Simulation summary

1. GaAlPSb(11-20) surface [R3m], film 6.2 angstroms in thickness: DFT (PBEsol) work function φ 5.03 eV
2. omega-phase zirconium(0001) surface, film 14.7 angstroms in thickness: DFT-LDA work function φ 3.68 eV [measured: Zr (P63/mmc): work function 3.93 eV (photoelectric)]
3. PdSi [P213]: PET-OMAD-S (machine-learned potential) mean atomic volume 13.9 Å3/atom [measured: PdSi (Pnma): volume 14.51 Å³/atom (diffraction)]
4. InGaN2 [Cm]: PET-MAD-S 1.6 (machine-learned potential) heat of formation -0.34 eV per atom
5. TiSnS$_4$ [P2/m]: DFT-LDA (remark: doubtful: it includes the strain energy of another functional's geometry) heat of formation -0.90 eV per atom
6. galena (lead sulfide), (001) surface plane, film 15.1 angstroms in thickness: DFT (PBEsol) calculated smallest direct gap 0.757 eV [measured: bulk PbS (rocksalt, Fm-3m): smallest direct gap 0.41 eV (300 K, direct)]
7. PtAl$_4$(110) surface [I4/m], film 8.8 angstroms in thickness: DFT (PBEsol) average distance from each atom to its closest neighbor 2.553 angstrom, distance between the top and bottom atomic planes of the slab 8.122 angstrom, minimum atomic pair distance r$_{min}$ 2.528 angstrom
8. TlSe-type thallium indium ditelluride: DFT (PBEsol) heat of formation -0.32 eV per atom
9. fluorite cadmium fluoride: DFT-LDA (remark: doubtful: it includes the strain energy of another functional's geometry) heat of formation -2.30 eV per atom [measured: formation enthalpy -2.42 eV/atom (298 K, thermochemical tables)]
10. InGa$_2$P$_3$(010) surface [Imm2], film 5.9 angstroms in thickness: PET-OMAD-S (machine-learned potential) γ$_{surf}$ 0.85 J/m2
11. WS$_2$ (tungsten disulfide) [P6$_3$/mmc], nanosheet, 1 monolayer: HSE06 hybrid DFT ionization energy 6.10 eV [measured: WS2 (R3m): ionisation energy 5.74 eV (film, 1 layer)]
12. LuTaO4 [P2/c], (001) surface, 10.5 Å film: DFT (PBEsol) calculated smallest direct gap 3.532 eV
13. NbTi$_3$O$_8$ [Pmm2]: r2SCAN meta-GGA lattice parameter a 3.856 angstrom, b lattice parameter 6.073 angstrom, lattice constant c 8.959 angstrom
14. α-MgCl2 [R-3m]: HSE06@PBE calculated band-gap energy 6.93 eV [measured: band gap 9.2 eV]
15. LiI [P63mc], (10-10) surface, 11.9 Å film: PBE+D2 ionization energy 6.57 eV [measured: LiI (Fm-3m): ionisation energy 7.3 eV (photoemission threshold)]
16. CuH [P63mc], (10-10) surface, 9.8 Å film: DFT (PBE) calculated band-gap energy 0.58 eV
17. HfTiO4 [P21], (100) surface, 4.9 Å film: DFT (PBE) ionization energy 7.37 eV
18. MgZnSe$_2$(10-10) surface [R-3m], film 4.4 angstroms in thickness: r2SCAN meta-GGA γ$_{surf}$ 0.41 J/m2
19. B1 lead telluride(001) surface, film 6.6 angstroms in thickness: DFT (PBEsol) electron affinity χ 3.16 eV [measured: PbTe (Fm-3m): electron affinity 4.6 eV (photoemission)]
20. Cd2ZnSSe2 [I-4m2], (100) surface, 8.4 Å film: MACE-MPA-0 (machine-learned potential) γ$_{surf}$ 0.29 J/m2
21. Hf4C3N [Pm-3m], Se substituting for C, 1 in 12: DFT (PBEsol) (remark: doubtful: it includes the strain energy of another functional's geometry) substitution energy E$_{sub}$ 2.22 eV
22. FeCo$_4$(001) surface [Immm], film 6.3 angstroms in thickness: vdW-DF-cx magnetic moment per atom 1.90 μB per atom
23. Li3OCl [Pm-3m], neutral Cl vacancy, 40-atom cell, from the pure elements: DFT-LDA formation energy E$_f$ 4.86 eV
24. rock-salt TaC [Fm-3m]: DFT (PBE) density of states within about 0.4 eV of the Fermi energy 0.307 states/eV per atom
25. Ga5PAs4 [R3m], (11-20) surface, 8.1 Å film: DFT-LDA ionization energy 5.19 eV
26. Ag$_5$PS$_4$ [Cmc2$_1$]: DFT-LDA (remark: doubtful: it includes the strain energy of another functional's geometry) heat of formation -0.12 eV per atom
27. SnSi$_3$ [P1]: DFT (PBEsol) density of states within about 0.4 eV of the Fermi energy 0.137 states/eV per atom, enthalpy of mixing ΔH$_{mix}$ with respect to pure R-3 silicon and R-3 tin 87.52 meV per atom
28. SiGe [Amm2], Co$_\text{Si}$ (next to 4 Ge), -1.2% biaxial strain in the (100) plane (cubic {110}), 1 in 16 substituted: PET-OMat-S (machine-learned potential) substitution energy E$_{sub}$ 1.78 eV
29. WMoTeS$_3$, nanosheet: HSEsol calculated band-gap energy 0.48 eV
30. Mg$_4$GeSnO$_8$ [P3m1], Li$_\text{Mg}$ (site 2 of 2), on 1 of 8 sublattice sites: DFT (PBE) substitution energy E$_{sub}$ 4.06 eV
31. zinc-blende titanium carbide(110) surface [F-43m], film 8.3 angstroms in thickness: DFT (PBEsol) ionization energy 3.46 eV
32. InAlSb$_2$ [P-4m2]: DFT (PBEsol) lattice parameter a 4.480 angstrom, lattice constant c 6.334 angstrom